First-principles data

YbPd5 in P6/mmm, No. 191 was studied in r²SCAN (remark: doubtful: two programs disagree under PBEsol), where its formation energy per atom equals -0.48 eV/atom. Within PET-MAD-S 1.6 (machine-learned potential), TiTa2V3C3 in P3m1 is found to have a formation energy per atom of -0.64 eV/atom. Ru2Ir2Co5Pt in C2/m, No. 12 was studied in r²SCAN (remark: doubtful: it includes the strain energy of another functional's geometry), where its formation energy per atom equals 0.11 eV/atom. Within LAK, HfVTa4Si4 in P4/m, No. 83 (remark: doubtful: it includes the strain energy of another functional's geometry) is found to have a formation energy per atom of -0.58 eV/atom. Within TM, Mg2InN in R-3m, No. 166 (remark: doubtful: it includes the strain energy of another functional's geometry) is found to have a formation energy per atom of -0.49 eV/atom. GeSSe in P21/c, No. 14 was studied in N12 (remark: doubtful: it includes the strain energy of another functional's geometry), where its formation energy per atom equals -0.31 eV/atom. Within GGA-PBEsol, IrCo2NiGa4 in R-3m, No. 166 is found to have a formation energy per atom of -0.35 eV/atom. Within HSE, VHf2Se4S2 in C2/m (remark: doubtful: it includes the strain energy of another functional's geometry) is found to have a formation energy per atom of -1.34 eV/atom. Within HSE, CrPS3Te in C2/m, No. 12 (remark: doubtful: it includes the strain energy of another functional's geometry) is found to have a formation energy per atom of -0.48 eV/atom. Within HSE, a two-dimensional crystal of SiSb2Te4 in R-3m, No. 166 (1-layer-thick film) (remark: doubtful: it includes the strain energy of another functional's geometry) is found to have a formation energy per atom of -0.01 eV/atom. Within r²SCAN, Ti3VC2P2 in P3m1, No. 156 is found to have a formation energy per atom of -1.08 eV/atom. BaScSi in P4/nmm, No. 129 was studied in DFT-LDA (remark: doubtful: it includes the strain energy of another functional's geometry), where its formation energy per atom equals -0.52 eV/atom. Within GGA-PBEsol, As2Se3 in Pnma, No. 62 is found to have a formation energy per atom of -0.11 eV/atom. When As2Se3 (P21/c) is measured, the formation enthalpy is -85.9 kJ/mol (at 298 K, by fluorine combustion calorimetry). Within MACE-MPA-0+D3(BJ) (machine-learned potential), Sr3Ga2P4 in C2/c is found to have a formation energy per atom of -0.91 eV/atom. InGa5Se2S4 in Cm, No. 8 was studied in DFT-LDA (remark: doubtful: it includes the strain energy of another functional's geometry), where its formation energy per atom equals -0.62 eV/atom. GaAlNSb in Cc, No. 9 was studied in optB88-vdW (remark: doubtful: it includes the strain energy of another functional's geometry), where its formation energy per atom equals -0.35 eV/atom. ordered Cs0.5Rb0.5Se3 in P1, No. 1 was studied in HSE, where its formation energy per atom equals -0.58 eV/atom. Within PET-MAD-S 1.6 (machine-learned potential), Pd8Al2Sb in C2/m, No. 12 is found to have a formation energy per atom of -0.61 eV/atom. Ti5Pd in P4/mmm, No. 123 was studied in BLYP (remark: doubtful: it includes the strain energy of another functional's geometry), where its formation energy per atom equals -0.18 eV/atom. InTaOBr4 in C2, No. 5 was studied in GGA-PBEsol (remark: doubtful: it includes the strain energy of another functional's geometry), where its formation energy per atom equals -1.44 eV/atom. Within GGA-PBEsol, Cu5NiAl6 in P2/m is found to have a formation energy per atom of -0.27 eV/atom. Ge3C2 in Imm2, No. 44 was studied in r2SCAN+SOC (remark: doubtful: it includes the strain energy of another functional's geometry), where its formation energy per atom equals 0.46 eV/atom. Ag2GeTe3 in Cmc21, No. 36 was studied in SevenNet-0 (machine-learned potential), where its formation energy per atom equals -0.11 eV/atom. Within r2SCAN+D3(BJ), AuAsTe in C2/m, No. 12 (remark: doubtful: it includes the strain energy of another functional's geometry) is found to have a formation energy per atom of 0.03 eV/atom. Ga2AlAs3 in F222, No. 22 was studied in r²SCAN, where its formation energy per atom equals -0.01 eV/atom. tetragonal CaTiO3 in I4/mcm was studied in BEEF-vdW (remark: doubtful: it includes the strain energy of another functional's geometry), where its formation energy per atom equals -3.19 eV/atom. In experiments on CaTiO3 (Pnma), the formation enthalpy is -1660.6 kJ/mol (298 K). Pd4BiAs3 in Imm2, No. 44 was studied in rev-vdW-DF2 (remark: doubtful: it includes the strain energy of another functional's geometry), where its formation energy per atom equals -0.30 eV/atom. Within SCAN+rVV10, V2FeS4 in Pm, No. 6 (remark: doubtful: it includes the strain energy of another functional's geometry) is found to have a formation energy per atom of -0.92 eV/atom. Within MACE-MPA-0 (machine-learned potential), Mn3Fe4 in R3m, No. 160 (remark: not the ground state) is found to have a formation energy per atom of 0.04 eV/atom. Within N12, K4Cu2SbBi in Amm2, No. 38 is found to have a formation energy per atom of -0.14 eV/atom. Mn3Pt4Ni4 in Immm, No. 71 was studied in GGA-PBEsol, where its formation energy per atom equals -0.14 eV/atom. Within GGA-PBEsol, Cu2ZnIn2Se4S in Cm, No. 8 is found to have a formation energy per atom of -0.47 eV/atom.